Calculated properties

According to GGA-PBE, Be12Pt (space group No. 139) (+0.75% [001] uniaxial strain) has a volume of 8.5 Å³/atom.
According to PBE+D3(BJ), Hf2Zr2S3Se5 (space group P3m1) has a volume of 23.3 Å³/atom.
According to MACE-MPA-0 (machine-learned potential), WRuIr2O8 (space group No. 47) has a volume of 11.4 Å³/atom.
According to GGA-PBE, NbN (space group Fm-3m) has a volume of 10.8 Å³/atom. Experiment gives it a volume of 10.52 Å³/atom (diffraction).
At the optB86b-vdW level, Si-III shows a volume of 18.4 Å³/atom. Experimentally, it has a volume of 18.26 Å³/atom (diffraction).
At the PBE+D3(BJ) level, PbSiCl6 (space group No. 5) shows a volume of 28.0 Å³/atom.
According to r2SCAN+rVV10, ZrTe2 (space group No. 64) has a volume of 32.0 Å³/atom.
At the PET-OMat-S (machine-learned potential) level, FeCoNi2 (space group Pmm2) (+1.6% biaxial strain in the (010) plane) shows a volume of 11.1 Å³/atom.
According to GGA-PBEsol, α-Ti (+4.5% [11-20] uniaxial strain) has a volume of 16.8 Å³/atom. Experimentally, unstrained Ti (P63/mmc) has a volume of 17.64 Å³/atom (diffraction).
At the LDA level, RePt9 (space group No. 187) (at a pressure of 6 GPa) shows a volume of 14.4 Å³/atom.
According to GFN1-xTB (tight binding), HfTi3O8 (space group C222) (at 8 GPa) has a volume of 10.0 Å³/atom.
According to PBE+D3(BJ), W2V2S5Te3 (space group Cm) (+1.2% biaxial strain in the (100) plane) has a volume of 19.6 Å³/atom.